crystal & space group & case & method & remark & result & observed \\
\hline
Au$_{3}$NiSn$_{4}$ & P2/m, no. 10 & - & PET-OMat-S (machine-learned potential) & - & ΔH$_{f}$ -0.20 eV per atom & - \\
Sr$_{2}$TiSnO$_{6}$ & I4/m, no. 87 & -1.2% biaxial strain in the (001) plane & optB88-vdW & doubtful & m$_{h}$* (harmonic average over directions) 2.034 m0 & - \\
InGa$_{3}$Se$_{2}$S$_{2}$ & P3m1, no. 156 & -1.5% uniaxial strain along [1-100] & MACE-MPA-0+D3(BJ) (machine-learned potential) & - & min. optical phonon freq. at Γ (imag. as negative) 24.58 cm⁻¹ & - \\
NiAg$_{3}$Al$_{3}$ & Cm, no. 8 & - & DFT-PBE & - & DOS within ~0.2 eV of E$_{F}$ 0.238 states/eV per atom & - \\
Ti$_{2}$Ru$_{2}$AsP & P$\bar{6}$, no. 174 & - & MACE-MPA-0 (machine-learned potential) & - & bulk modulus K 205 GPa & - \\
LuScO3 & R3m & - & DFT-PBEsol & - & bulk modulus K 170 GPa & - \\
zinc-blende ScN & - & - & DFT-PBEsol & - & polycrystalline shear modulus in the Voigt-Reuss-Hill approximation 44.24 GPa; E$_{VRH}$ 120.8 GPa; c$_{11}$ 178.6 GPa; c$_{12}$ 134.6 GPa; c$_{44}$ 70.30 GPa & - \\
MgSnAs2 & R3m & +0.75% uniaxial strain along [11-20] & DFT-PBEsol & - & unit-cell parameter a 4.286 angstrom; lattice parameter c 20.74 angstrom; ρ$_{calc}$ 4.398 g cm⁻³; mean NN distance 2.583 angstrom; shortest bond length from Mg to its first coordination sphere 2.538 angstrom; first-shell Mg bond distance (max.) 2.715 angstrom & - \\
Rh$_{2}$CoPtAl$_{4}$ & P4/mmm, no. 123 & - & MACE-MPA-0 (machine-learned potential) & - & ΔH$_{f}$ -0.92 eV per atom & - \\
w-BN & - & +1.5% uniaxial strain along [0001] & non-SCC DFTB (tight binding) & - & m$_{h}$* (harmonic average over directions) 0.809 m0; total energy per atom referenced to zero strain 2.905 meV per atom; uniaxial stress (tension positive) 9.409 GPa & - \\
MnAu & Pm$\bar{3}$m, no. 221 & - & DFT-PBE & not the ground state & DOS within ~0.2 eV of E$_{F}$ 0.636 states/eV per atom; average band velocity magnitude at E$_{F}$ 5.959 10⁵ m/s; degree of spin polarisation around E$_{F}$ -51.09 %; largest on-site spin moment 3.728 Bohr magnetons & MnAu (distorted CsCl type, P4/mmm): ordered moment = 3.5 μB (for Mn) \\
rhombohedral GaLaO3 & R-3c & -1.2% biaxial strain in the (0001) plane & PET-MAD-S 1.6+D3(BJ) (machine-learned potential) & - & total energy per atom referenced to zero strain 4.014 meV per atom; average in-plane stress (tensile positive) -4.672 GPa & - \\
WB$_{4}$ & Immm, no. 71 & - & DFT-r2SCAN & - & volume 8.5 A^3/atom & WB4 (P63/mmc): volume = 7.42 Å³/atom (diffraction) \\
cinnabar (HgS) & P3221 & -0.75% biaxial strain in the (10-10) plane & PET-MAD-S 1.6+D3(BJ) (machine-learned potential) & - & min. optical phonon freq. at Γ (imag. as negative) 39.36 cm⁻¹ & - \\
NaCu$_{4}$Bi$_{2}$ & R$\bar{3}$m, no. 166 & - & MACE-MPA-0 (machine-learned potential) & doubtful: it relaxed to a cell whose proportions differ from the given one's by over 8% & min. optical phonon freq. at Γ (imag. as negative) 37.04 cm⁻¹ & - \\
hexagonal Ni2In & P63/mmc & at 16 GPa & DFT-PBE & - & volume 12.9 A^3/atom & Ni2In (P63/mmc) at ambient pressure: volume = 12.97 Å³/atom (diffraction) \\